Calculated properties

FeMn4 [I4/m] by r2SCAN meta-GGA (remark: not the ground state; doubtful; without LO-TO splitting) → ω$_{max}$(Γ) 263 1/cm
Rh1 Ru1 Sn1 Zn1 [F$\bar{4}$3m] by optB88-vdW (remark: without LO-TO splitting) → ω$_{max}$(Γ) 187 1/cm
Ca1 I1 Mg1 Sb1 [R$\bar{3}$m] by HSE06+D3 (remark: without LO-TO splitting) → ω$_{max}$(Γ) 266 1/cm
Cu1 In4 Ni2 [I4/mmm] by SevenNet-l3i5 (machine-learned potential) (remark: without LO-TO splitting) → ω$_{max}$(Γ) 183 1/cm
Co2 Ge2 Sr1 [I4/mmm] by DFT (PBEsol) (remark: without LO-TO splitting) → ω$_{max}$(Γ) 299 1/cm
Ca3P2O8 [C2/m] by DFT (PBEsol) (remark: doubtful: it relaxed to a cell whose proportions differ from the given one's by over 8%; without LO-TO splitting) → ω$_{max}$(Γ) 1073 1/cm; vs lab value: Ca3P2O8 (R-3m): highest zone-centre phonon = 1095 cm⁻¹ (powder, Raman)
ordered Sn$_{0.25}$Ge$_{0.75}$Se [P3m1] by rVV10 (remark: without LO-TO splitting) → ω$_{max}$(Γ) 216 1/cm
Au1 Cu1 Ni2 [P4/mmm] by r2SCAN meta-GGA (remark: without LO-TO splitting) → ω$_{max}$(Γ) 248 1/cm
F1 H4 K5 [Immm] by DFT (PBEsol) (remark: without LO-TO splitting) → ω$_{max}$(Γ) 764 1/cm
Ga2 N1 Sb1 [Pmc2$_{1}$], -2.4% uniaxial strain along [100] by DFT (PBEsol) (remark: without LO-TO splitting) → ω$_{max}$(Γ) 549 1/cm
Hf1 N1 Sc2 [Immm], -2.4% biaxial strain in the (001) plane by DFT (PBEsol) (remark: without LO-TO splitting) → ω$_{max}$(Γ) 576 1/cm
Co1 Ga1 Ru1 Ti1 [F$\bar{4}$3m], at 2 GPa by BEEF-vdW (remark: without LO-TO splitting) → ω$_{max}$(Γ) 254 1/cm